| compound | space group | functional | result | lab value |
|---|---|---|---|---|
| KCN | Pmmn | r²SCAN shifted to the HSE06 gap | refractive index at 589 nm (along a) 1.42; refractive index at 589 nm (along b) 1.42; refractive index at 589 nm (along c) 1.60 | KCN (cubic, Fm-3m): refractive index = 1.41 (at 589 nm) |
| Al1 In2 O6 V1 | R3, #146 | r²SCAN+U shifted to the HSE06 gap | refractive index at 589 nm (across c) 2.08; refractive index at 589 nm (along c) 2.00 | - |
| At3 Fr1 Ge1 | R3m, #160 | r²SCAN+rVV10 shifted to the HSE06 gap | refractive index at 589 nm (across c) 3.56; refractive index at 589 nm (along c) 2.93 | - |
| Sr-åkermanite (distrontium magnesium disilicate) | - | r²SCAN shifted to the HSE06 gap | refractive index at 589 nm (across c) 1.64; refractive index at 589 nm (along c) 1.65 | - |
| KNaCoBr4 | P21/m | r²SCAN+U+rVV10 shifted to the HSE06 gap | refractive index at 589 nm (along b) 1.76; refractive index at 589 nm (at 9° from c) 1.76; refractive index at 589 nm (nearly perpendicular to the bc plane) 1.77 | - |
| F6 Rh1 Sn1 | P1̄, #2 | r²SCAN shifted to the HSE06 gap | refractive index at 589 nm (at 30° from a) 1.61; refractive index at 589 nm (at 33° from b) 1.63; refractive index at 589 nm (at 57° from b) 1.69 | - |
| AlPO4 | Cmcm | r²SCAN shifted to the HSE06 gap | refractive index at 589 nm (along a) 1.66; refractive index at 589 nm (along b) 1.66; refractive index at 589 nm (along c) 1.68 | AlPO4 (P3121): refractive index = 1.524 (powder, at 589 nm, in the basal plane, grain immersion in white light); AlPO4 (P3221): refractive index = 1.529 (at 589 nm, along c, mineralogical optical data) |
| Rb3VCl6 | C2/c | r²SCAN+U+rVV10 shifted to the HSE06 gap | refractive index at 589 nm (along b) 1.71; refractive index at 589 nm (at 37° from c) 1.72; refractive index at 589 nm (at 47° from a) 1.73 | - |
| Cu1 Li1 Mg1 S2 | Pccm, #49 | r²SCAN shifted to the HSE06 gap | refractive index at 589 nm (along a) 2.19; refractive index at 589 nm (along b) 2.23; refractive index at 589 nm (along c) 2.22 | - |
| Ra1 Se2 | C2/c, #15 | r²SCAN+rVV10 shifted to the HSE06 gap | refractive index at 589 nm (perpendicular to the ab plane) 2.22; refractive index at 589 nm (along b) 2.70; refractive index at 589 nm (along a) 3.66 | - |
| Co1 O12 Ti1 V4 | C2, #5 | r²SCAN+U shifted to the HSE06 gap | refractive index at 589 nm (at 45° from a) 2.18; refractive index at 589 nm (at 26° from c) 2.28; refractive index at 589 nm (along b) 2.32 | - |
| hexagonal Dy(OH)3 | P63/m | r²SCAN shifted to the HSE06 gap | refractive index at 589 nm (across c) 1.75; refractive index at 589 nm (along c) 1.77 | - |
| C2H4N6O2 | C2/c | r²SCAN+rVV10 shifted to the HSE06 gap | refractive index at 589 nm (at 27° from c) 1.81; refractive index at 589 nm (along b) 1.99; refractive index at 589 nm (at 37° from a) 2.24 | - |
| Cs3 La1 Sm2 Te6 | C2/m, #12 | r²SCAN+rVV10 shifted to the HSE06 gap | refractive index at 589 nm (perpendicular to the ab plane) 2.60; refractive index at 589 nm (along b) 2.83; refractive index at 589 nm (along a) 2.83 | - |
| B2 O6 Pb1 Ti1 | R3̄, #148 | r²SCAN shifted to the HSE06 gap | refractive index at 589 nm (across c) 2.17; refractive index at 589 nm (along c) 2.08 | - |
| Ag1 Mo1 O6 Te1 | P3̄1c, #163 | r²SCAN shifted to the HSE06 gap | refractive index at 589 nm (across c) 3.37; refractive index at 589 nm (along c) 2.36 | - |
| Tl3YI6 | C2 | r²SCAN shifted to the HSE06 gap + spin-orbit coupling | refractive index at 589 nm (at 36° from c) 2.31; refractive index at 589 nm (at 13° from a) 2.43; refractive index at 589 nm (along b) 2.46 | - |
| rosiaite-type strontium metaantimonate | - | r²SCAN shifted to the HSE06 gap | refractive index at 589 nm (across c) 1.83; refractive index at 589 nm (along c) 1.78 | - |
| Ca1 Mn2 O4 | P2₁/m, #11 | r²SCAN+U shifted to the HSE06 gap | refractive index at 589 nm (at 30° from c) 1.93; refractive index at 589 nm (along b) 1.99; refractive index at 589 nm (at 36° from a) 2.21 | Ca1 Mn2 O4 (marokite, Pbcm): refractive index = 2.1 (single crystal, at 589 nm, least principal value, approximate value) |
| Cr1 O6 Pt1 Sb1 | P4₂nm, #102 | r²SCAN+U shifted to the HSE06 gap | refractive index at 589 nm (across c) 2.30; refractive index at 589 nm (along c) 2.49 | - |
| NaNO2 | Imm2 | r²SCAN shifted to the HSE06 gap | refractive index at 589 nm (along a) 1.37; refractive index at 589 nm (along b) 1.81; refractive index at 589 nm (along c) 1.46 | refractive index = 1.4036 (single crystal, at 1065 nm, middle principal value), refractive index = 1.4125 (single crystal, along c, minimum deviation) |
| SrRuTeO6 | P312 | r²SCAN shifted to the HSE06 gap | refractive index at 589 nm (across c) 2.79; refractive index at 589 nm (along c) 1.95 | - |
| F6 Fr2 O2 | P1, #1 | r²SCAN shifted to the HSE06 gap | refractive index at 589 nm (at 3° from a) 1.51; refractive index at 589 nm (at 25° from c) 2.06; refractive index at 589 nm (at 53° from b) 2.29 | - |
| Ba2 Nb2 O7 | Cmc2₁, #36 | r²SCAN shifted to the HSE06 gap | refractive index at 589 nm (along a) 2.13; refractive index at 589 nm (along b) 2.10; refractive index at 589 nm (along c) 2.16 | - |
| Ag2 C2 O6 Zn1 | C2/m, #12 | r²SCAN shifted to the HSE06 gap | refractive index at 589 nm (at 17° from c) 1.73; refractive index at 589 nm (along b) 1.92; refractive index at 589 nm (at 13° from a) 1.93 | - |
| Cu4 O9 P2 | P1̄, #2 | r²SCAN shifted to the HSE06 gap | refractive index at 589 nm (nearly perpendicular to the ac plane) 1.82; refractive index at 589 nm (at 49° from c) 1.96; refractive index at 589 nm (at 26° from a) 1.97 | - |
| Sr3Pb3SnS8 | R-3m | r²SCAN+rVV10 shifted to the HSE06 gap | refractive index at 589 nm (across c) 2.65; refractive index at 589 nm (along c) 2.75 | - |
| Mn2Si4O11 | P-1 | r²SCAN+U shifted to the HSE06 gap | refractive index at 589 nm (at 24° from b) 1.65; refractive index at 589 nm (at 45° from a) 1.81; refractive index at 589 nm (at 10° from c) 1.87 | - |
| C₁₂H₁₂Br₄N₂O₄ | C2/c, #15 | r²SCAN+rVV10 shifted to the HSE06 gap | refractive index at 589 nm (along a) 1.75; refractive index at 589 nm (along b) 1.82; refractive index at 589 nm (perpendicular to the ab plane) 1.85 | - |
| ZrHI3 | Ima2 | r²SCAN+rVV10 shifted to the HSE06 gap | refractive index at 589 nm (along a) 2.05; refractive index at 589 nm (along b) 2.39; refractive index at 589 nm (along c) 2.17 | - |
| C₁₀H₁₁NO₈Zn | P2₁, #4 | r²SCAN+rVV10 shifted to the HSE06 gap | refractive index at 589 nm (along b) 1.75; refractive index at 589 nm (at 37° from a) 1.77; refractive index at 589 nm (at 42° from c) 1.92 | - |
| Fe2 Li5 Mn3 O10 | P1̄, #2 | r²SCAN+U shifted to the HSE06 gap | refractive index at 589 nm (at 24° from a) 2.23; refractive index at 589 nm (nearly perpendicular to the ab plane) 2.26; refractive index at 589 nm (at 34° from b) 2.44 | - |